Calculated properties

DFT-HSE06 gives K₂AuBr₂Cl₂ (space group #65) a cell volume per atom of 33 Å³/atom.
SG4 gives Cd₂GeSiAs₄ (space group #82) (pressurized to 6 GPa) a cell volume per atom of 22 Å³/atom.
rev-vdW-DF2 predicts that BSF (space group R3m) has a cell volume per atom of 14 Å³/atom.
DFT (LDA) predicts that HfSSe (space group #156) (pressurized to 0.5 GPa) has a cell volume per atom of 22 Å³/atom.
DFT-r2SCAN gives 10H-SiC (space group P3m1) (at 8 GPa) a cell volume per atom of 10 Å³/atom. Experiment gives SiC (P3m1) at ambient pressure a volume of 10.34 Å³/atom (diffraction).
PET-OMAD-S (machine-learned potential) gives chalcopyrite CuGaSe2 (space group I-42d) a cell volume per atom of 21 Å³/atom. Experimentally, it has a volume of 21.76 Å³/atom (293 K, diffraction).
revTPSS gives MgAs₂ (space group #98) a cell volume per atom of 24 Å³/atom.
DFT-r2SCAN predicts that BaLuPd₂P₂ (space group #12) has a cell volume per atom of 21 Å³/atom.